Calculations on FeGeTi [Ima2] with DFT (PBE) yield a unit-cell parameter a of 7.087 angstrom, a length of lattice vector b of 10.94 angstrom and a cell length c of 6.390 angstrom. Calculations on CdMgO6Sn2 [R3] (-1.2% biaxial strain parallel to (11-20)) with hybrid DFT (HSE06) (remark: doubtful: it includes the strain energy of another functional's geometry) yield a strain energy per atom of -2.874 meV atom⁻¹. With DFT (PBEsol), we obtain for LiCl [P63mc] (+1.6% uniaxial strain along [0001], other dimensions held) an orientationally averaged electronic relative permittivity εr,∞ of 2.475. Experimentally, unstrained LiCl (NaCl type, Fm-3m) has an electronic permittivity of 2.7 (infrared reflectivity oscillator fit). Calculations on NbSc [R-3m] with DFT (PBE) yield a volume per atom of 20.4 Å3/atom. Calculations on NaO4Re [I4_1/a] with DFT (PBEsol) yield a formation enthalpy of -1.78 eV per atom. Experimentally, it has a formation enthalpy of -249.4 kcal/mol (298 K). With DFT (PBE), we obtain for Ga2B3N3P2 [Cm] a hole effective mass (harmonic mean over directions) of 0.366 m_e. Calculations on GeSi3Sn2 [I-4m2] (under 1 GPa) with DFT (PBE) (remark: without LO-TO splitting) yield a highest optical phonon frequency at Γ of 363 1/cm. Calculations on Mg5S4Se4Zn3 [Cm] with DFT-LDA yield a theoretical VBM–CBM gap of 1.70 eV. Calculations on CoCu7In4 [P-3m1] with DFT (PBEsol) yield a formation enthalpy of 0.08 eV per atom. With PET-OMat-S (machine-learned potential), we obtain for KLiSnN2 [P-4m2] (+1% biaxial strain in the (100) plane) a strain energy per atom of 1.199 meV atom⁻¹ and a direction-averaged in-plane stress σip (positive for tension) of 1.070 GPa. Calculations on CaHg2S4Zr [Pc] with DFT (PBEsol) yield a theoretical direct gap Eg,dir of 1.008 eV. Calculations on FeO8S3Zn [C2] with PBE+U yield a total magnetic moment per atom of 0.00 μ_B/atom. Calculations on FeMnPt [Fmm2] (ε_[001] = -3%, uniaxial) with DFT (PBE) yield a unit-cell parameter a of 3.848 angstrom, a length of lattice vector b of 3.864 angstrom, a cell length c of 10.46 angstrom, a D_calc of 13.07 g cm⁻³, a nearest-neighbor distance averaged over all atoms of 2.542 angstrom and a shortest Fe nearest-neighbour distance of 2.489 angstrom. Calculations on 3R-MoSSe [R3m] with GW (G₀W₀@PBE) yield a theoretical direct gap Eg,dir of 2.064 eV. Calculations on SeSn [Fm-3m] (constrained to the GeSe lattice) with DFT (PBE) yield a B0 of 109 GPa. In the lab, unstrained SeSn (alpha-SeSn, GeS type, orthorhombic Pnma) shows a bulk modulus of 31.1 GPa (synchrotron powder XRD in DAC). Calculations on ZnMn2Te4 [Fd-3m] (-0.75% biaxial strain in the (111) plane) with DFT (PBE) yield a volume per atom of 26.9 Å3/atom.